First-principles data

LDA predicts that an isolated sheet of NbTe<sub>2</sub> has a density of states within about 0.2 eV of the Fermi level of 1.203 states/eV per atom and a mean in-plane Young's modulus of the sheet of 28.75 N/m.
PET-OMat-S (machine-learned potential) gives LaNiIn2 (space group Cmmm) a volume of 24.1 Å³ per atom.
PBEsol predicts that RbCuTiN<sub>2</sub> (space group P-4m2) (+1.6% biaxial strain in (110), no Poisson relaxation) has a mean distance to the nearest neighbour of 2.208 Å, a shortest distance from Ti to its first shell of neighbours of 2.020 Å and a longest distance from Ti to its first shell of neighbours of 2.020 Å.
PBE predicts that PtNiGe2 (space group P21/m) (+0.5% biaxial strain in the (001) plane) has a lattice constant a of 5.548 Å, a lattice constant b of 3.661 Å, a lattice constant c of 6.074 Å, a density of 10.74 g/cm³, a mean distance to the nearest neighbour of 2.424 Å and a shortest distance from Ge to its first shell of neighbours of 2.360 Å.
PET-OMat-S (machine-learned potential) predicts that Pt<sub>2</sub>CoNi (space group I-4m2) has a volume of 13.4 Å³ per atom.
PBE+D3(BJ) gives As<sub>2</sub>P<sub>5</sub>I<sub>3</sub> (space group Cm) (at p = 4 GPa) a calculated band gap of 0.00 eV.
PBEsol gives Ni<sub>2</sub>In<sub>3</sub> (space group P-3m1) (at p = 4 GPa) a density of states within about 0.2 eV of the Fermi level of 0.321 states/eV per atom.
HSE06@PBE gives SiO<sub>2</sub> (space group Ima2) a calculated band gap of 7.44 eV. Measurements on SiO2 (phase not stated) find a band gap of 9.0 eV (indirect).
r2SCAN predicts that ordered AlAs<sub>0.5</sub>Sb<sub>0.5</sub> (space group R3m) has a lowest optical phonon at the zone centre (negative if imaginary) of 65.59 cm⁻¹.
PBEsol predicts that an isolated sheet of PtSe<sub>2</sub> (+0.5% in-plane uniaxial strain perpendicular to the shortest lattice vector) has an electron affinity of 4.38 eV.
MACE-MPA-0 (machine-learned potential) gives PtRuGeSi (space group Pmc2<sub>1</sub>) a formation energy of -0.51 eV per atom.
r2SCAN predicts that GaLu3O6 (space group R3) has a mean electron effective mass of 0.38 electron masses.
SevenNet-0 (machine-learned potential) predicts that Ta<sub>2</sub>W<sub>2</sub>CN<sub>3</sub> (space group Imm2) (ε_[100] = -1.2%, uniaxial) has an energy relative to the unstrained cell of 1.785 meV/atom and a uniaxial stress, positive in tension of -4.431 GPa.
PBE predicts that rock salt SnSe (space group Fm-3m) (+2.4% biaxial strain in (110), no Poisson relaxation) has a mean distance to the nearest neighbour of 3.065 Å, a shortest distance from Sn to its first shell of neighbours of 3.065 Å and a longest distance from Sn to its first shell of neighbours of 3.101 Å.
r2SCAN predicts that ordered Sc<sub>0.625</sub>In<sub>0.375</sub>N (space group Pmm2) has a mean electron effective mass of 0.38 electron masses.
r2SCAN predicts that double perovskite Ba2ScNbO6 (space group Fm-3m) has a volume of 14.0 Å³ per atom.
rev-vdW-DF2 gives MnFeP<sub>2</sub>S<sub>6</sub> (space group C2) a shortest distance from S to its first shell of neighbours of 2.050 Å and a longest distance from S to its first shell of neighbours of 2.055 Å.
SevenNet-0+D3(BJ) (machine-learned potential) gives ordered Bi<sub>2</sub>SbTe<sub>2.5</sub>Se<sub>0.5</sub> (space group P3m1) a formation energy of -0.22 eV per atom.
PBEsol gives Zr (space group Fm-3m) a density of states within about 0.2 eV of the Fermi level of 1.431 states/eV per atom and a mean Fermi velocity of 5.072 10⁵ m/s.
SevenNet-l3i5+D3(BJ) (machine-learned potential) gives BiSbTe<sub>3</sub> (space group R3m) a volume of 32.5 Å³ per atom.
revTPSS predicts that cubic perovskite CaSnO<sub>3</sub> (space group Pm-3m) has a volume of 13.4 Å³ per atom. Experiment gives CaSnO3 (Pm-3m) a volume of 10.97 Å³/atom (diffraction).
PBEsol gives ordered W<sub>0.75</sub>Mo<sub>0.25</sub>O<sub>2</sub> (space group P-6m2) a calculated band gap of 0.31 eV.
MACE-MPA-0 (machine-learned potential) gives SrTiO<sub>3</sub> (space group P4mm) an energy relative to the Pm-3m structure of -1.30 meV/atom.
rev-vdW-DF2 predicts that α-TiCl<sub>3</sub> has a density of 2.864 g/cm³, a mean distance to the nearest neighbour of 2.413 Å, a lattice constant a of 5.956 Å, a lattice constant c of 17.46 Å and a mean distance from the Ti site to its 6 nearest neighbours of 2.413 Å. In experiments on it, the density is 2.66 g/cm³ (α, 293 K, pycnometry) and a = 6.13, c = 17.54 Å (DO5).
PBE predicts that Ba2InTaO6 (space group P4/mmm) (-1.5% biaxial strain in the (110) plane, other dimensions held) (remark: doubtful) has a mean electron effective mass of 0.44 electron masses.
PBEsol predicts that InGaBSb<sub>3</sub> (space group P3m1) (remark: doubtful) has a density of states within about 0.2 eV of the Fermi level of 0.140 states/eV per atom.
rigid-ion Morse (force field) predicts that Ba<sub>3</sub>Ti<sub>2</sub>ZrO<sub>9</sub> (space group Cmmm) (-2.4% isotropic strain within the (001) plane) has a volume of 13.1 Å³ per atom.
PBE gives Pb<sub>2</sub>Zr<sub>7</sub>O<sub>16</sub> (space group R-3) a calculated band gap of 3.38 eV.
PBE predicts that Ga7CCl12 (space group R-3) (at 4 GPa) has a lattice constant a of 12.55 Å, a lattice constant c of 8.812 Å, a density of 3.837 g/cm³, a mean distance to the nearest neighbour of 2.380 Å, a shortest distance from C to its first shell of neighbours of 2.274 Å and a longest distance from C to its first shell of neighbours of 2.274 Å.
PBEsol gives Rb5PI2 (space group P4/mmm) a mean electron effective mass of 0.28 electron masses.
rVV10 gives ZrMo<sub>5</sub>N<sub>6</sub> (space group C2/m) (remark: doubtful: it includes the strain energy of another functional's geometry) a formation energy of -0.58 eV per atom.
PBE+U predicts that K<sub>2</sub>AgNiF<sub>6</sub> (space group Fm-3m) has a lattice constant a of 8.462 Å.